Computed values

crystal; symmetry; system; theory; remark; result; experimental value
La3Cu9Al2; #71; -; r2SCAN; -; average energy of a set of vacancies 0.87 eV; -
Li2BaMg2Si2; R-3m; (01-15) surface; r2SCAN+rVV10; -; surface energy γ 0.82 J/m^2; -
AuInI4; I-4; -; r2SCAN+rVV10; -; volume 38.9 Å³ per atom; -
(20-1)-oriented Cu2ZnGeTeS3 surface; #8; -; r2SCAN; may be polar; surface energy γ 0.46 J/m^2; -
(2-21)-oriented ZnNi9O10 surface; #2; -; r2SCAN+U; -; surface energy γ 1.10 J/m^2; -
CuZn3; #194; -; r2SCAN; -; bulk modulus K 117 GPa; -
Ga2SeS; #164; -; HSE06+D3; -; formation enthalpy -0.71 eV atom⁻¹; -
beta-silicon nitride; -; -; G0W0 with the Bethe-Salpeter equation (from r2SCAN); -; "lowest direct excitonic transition energy from G₀W₀ and the Bethe–Salpeter equation 6.52 eV; calculated exciton binding energy E_b accounted for in the optical band gap 0.46 eV"; -
Ag2MgGeSe4; #7; -; DD-r2SCANH with spin-orbit coupling; -; calculated bandgap energy 1.94 eV; -
AgZnInTe3; #20; carriers: holes; HSE06 with spin-orbit coupling where it matters, averaged at 300 K, over all directions; -; average hole effective mass (HSE06) 0.46 m_e; -
Cu8GaAl7O16; #166; -; B3LYP; -; calculated bandgap energy 3.67 eV; -
BaCaGa4O8; #44; -; r2SCAN; -; "D_calc 4.96 g cm⁻³; energy relative to the most stable decomposition products -8 meV per atom; cohesive energy E_c 5.16 eV atom⁻¹"; -
(110)-oriented Lu2RhHg surface; #123; -; r2SCAN; -; workfunction 3.66 eV; -
Ba4ZrNb9O18; I4/mmm; -; r2SCAN; -; magnetization M 0.00 μ_B/atom; -
(11-2)-oriented SrPd2Bi2 surface; #11; -; r2SCAN+rVV10; -; workfunction 3.99 eV; -
Mg2IrSn; #194; -; r2SCAN; -; formation enthalpy -0.45 eV atom⁻¹; -
Mg15Hf48FeN16; #42; -; PBEsol; -; bulk modulus K 121 GPa; -
(101)-oriented Zr10MnBi5 surface; #97; -; r2SCAN; -; "O adsorption energy (r2SCAN) -3.222 eV; r²SCAN adsorption energy of OOH 1.76 eV; E_ads(O) − E_ads(OOH) (r²SCAN) -4.98 eV"; -
CrZr23N12; #25; -; r2SCAN; -; volume 15.9 Å³ per atom; -
(211)-oriented Fe3Co surface; #123; -; RPBE; -; workfunction 4.16 eV; -
LaBN2; #167; -; r2SCAN; -; magnetization M 0.00 μ_B/atom; -
CsCrV2O7; #13; -; HSE06; -; "calculated smallest direct gap 3.18 eV; calculated band gap with SOC 3.07 eV"; -
Hf15ZrO32; P1; -; r2SCAN; -; bulk modulus K 205 GPa; -
Sc2NbN3; #164; -; HSE06; -; calculated bandgap energy 0.00 eV; -
CaAl2C2; #164; -; r2SCAN; -; formation enthalpy -0.36 eV atom⁻¹; -
Tb2SnTe; R-3m; elements: metals; HSE06; -; ΔE for the lowest-energy site swap of two unlike atoms 0.07 eV; -
tristrontium aluminate; #139; -; r2SCAN+rVV10, averaged at 300 K; -; mean hole effective mass m_h* 1.14 m_e; -
Mn7As10O18Cl8; P-1; -; r2SCAN+U+rVV10; -; energy relative to the most stable decomposition products -2 meV per atom; -
Sr23BeHf4O32; Cmmm; -; r2SCAN; -; volume 17.2 Å³ per atom; -
spinel MnRh2O4; -; -; r2SCAN+rVV10; -; "D_calc 6.82 g cm⁻³; energy relative to the most stable decomposition products 69 meV per atom; cohesive energy E_c 5.06 eV atom⁻¹"; -
SrGa5; #191; -; r2SCAN+rVV10; -; formation enthalpy -0.23 eV atom⁻¹; -
NaAsS2; #148; -; HSE06; -; calculated smallest direct gap 3.19 eV; NaAsS2 (P21/c): band gap 2.23 eV